First-principles data

Calculations on SiF₄ (No. 217) (external pressure of 8 GPa) with rVV10 (remark: without LO-TO splitting) yield an ω_max(Γ) of 938 1/cm.

With rev-vdW-DF2, we obtain for SbAl₃As₄ (No. 156) (remark: without LO-TO splitting) an ω_max(Γ) of 350 1/cm.

With PET-OMat-S (machine-learned potential), we obtain for CoV (No. 221) (at the lattice parameters of VRu) (remark: without LO-TO splitting) an ω_max(Γ) of 172 1/cm.

With PBEsol, we obtain for Sn₃Ge₈Si (No. 156) ([11-20]–[0001] shear strain: +6.75%) (remark: without LO-TO splitting) an ω_max(Γ) of 358 1/cm.

With r2SCAN+D3(BJ), we obtain for ordered GaSe₀.₇₅S₀.₂₅ (No. 186) ((0001) biaxial strain, ε = +2.4%) (remark: without LO-TO splitting) an ω_max(Γ) of 318 1/cm. Measurements on unstrained GaSe0.75S0.25 (alloy, P-6m2) find a highest zone-centre phonon of 324.9 cm⁻¹ (300 K, Raman scattering).

Calculations on LiLu2TaO6 (P21/c) (on the lattice of LiLa2TaO6) with r2SCAN (remark: without LO-TO splitting) yield an ω_max(Γ) of 718 1/cm.

Calculations on WO3 (P-421m) with B3LYP (remark: without LO-TO splitting) yield an ω_max(Γ) of 1055 1/cm.

Calculations on ZnAgLi₂ (No. 123) (external pressure of 6 GPa) with vdW-DF2 (remark: doubtful: it relaxed to a cell whose proportions differ from the given one's by over 8%; without LO-TO splitting) yield an ω_max(Γ) of 388 1/cm.

With LDA, we obtain for D03 GaFe₃ (remark: without LO-TO splitting) an ω_max(Γ) of 286 1/cm.

With PBEsol, we obtain for Co₃Ni (No. 221) (remark: without LO-TO splitting) an ω_max(Γ) of 259 1/cm.

Calculations on Cr2Pt (Fd-3m) with HSE06 (remark: without LO-TO splitting) yield an ω_max(Γ) of 297 1/cm.

Calculations on GaIn₃Cu₄O₈ (No. 164) with PET-MAD-S 1.6 (machine-learned potential) (remark: without LO-TO splitting) yield an ω_max(Γ) of 724 1/cm.